Simulation summary

Cu₃AsTe₂Se₂ (C2, no. 5), +2% uniaxial strain parallel to [001] by r²SCAN (remark: without LO-TO splitting) => highest-frequency Γ mode without LO–TO splitting 206 cm-1
BeMg₃Se₂Te₂ (Pmm2, no. 25) by GGA-PBEsol => V/N 27 Å3/atom
VRh (P2/m) by HSE => V/N 13 Å3/atom [measured: VRh (P4/mmm): volume = 13.58 Å³/atom (diffraction)]
β-lead fluoride by r²SCAN => V/N 17 Å3/atom [measured: volume = 17.46 Å³/atom (diffraction)]
low quartz (silica) by r²SCAN (remark: without LO-TO splitting) => highest-frequency Γ mode without LO–TO splitting 1166 cm-1 [measured: highest zone-centre phonon = 1157 cm⁻¹ (1.5 K, infrared reflectivity fit)]
Na₂Li₂BaP₂ (R3̄m, no. 166) by AK13 => CBM effective mass 0.60 m_e
BaCaAuGa (R3m) by PET-OMAD-S (machine-learned potential) => V/N 33 Å3/atom
MgWPd₆ (P4/mmm, no. 123) by optB86b-vdW => E_f -0.3 eV/atom
Sc₄HfAg (P4/mmm, no. 123) by PET-OMat-S (machine-learned potential) => C44 41.35 GPa, VRH Poisson's ratio 0.316, polycrystalline longitudinal sound velocity 4.235 km s⁻¹, speed of sound (shear waves, polycrystal) 2.195 km s⁻¹, elastic-constant Debye temperature TD 257.7 K
Sc₄As₃S (Cmmm, no. 65), (001) plane strained biaxially by -2% by HSE (remark: without LO-TO splitting) => highest-frequency Γ mode without LO–TO splitting 306 cm-1
CuSnSb2 (Cmmm) by LDA => lowest q = 0 optical phonon frequency ν_opt (minus sign if imaginary) 66.82 cm-1
Ca₄Pd₄ZnHg (C2/m, no. 12) by GGA-PBEsol => electronic density of states near the Fermi level (within about 0.2 eV) 0.417 states/eV per atom
GeSSe (I2₁2₁2₁, no. 24) by r²SCAN => V/N 26 Å3/atom
CuAgCdSnS₂Se₂ (P1, no. 1) by HSE => alloy formation enthalpy from the C2 parent compounds Ag₂CdSnS₂Se₂ and Cu₂CdSnS₂Se₂ 1.184 meV per atom
CrTiSi₃C₅ (P3m1, no. 156), (0001) plane strained biaxially by +1% by r²SCAN => net magnetization 0.2 Bohr magnetons per atom
BaLa₂Se₃ (P3̄m1, no. 164) by HSE => electronic density of states near the Fermi level (within about 0.2 eV) 0.312 states/eV per atom, Hill shear modulus 31.12 GPa, aggregate Young's modulus Y (VRH) 79.36 GPa, C11 96.54 GPa, C12 32.66 GPa, C13 45.11 GPa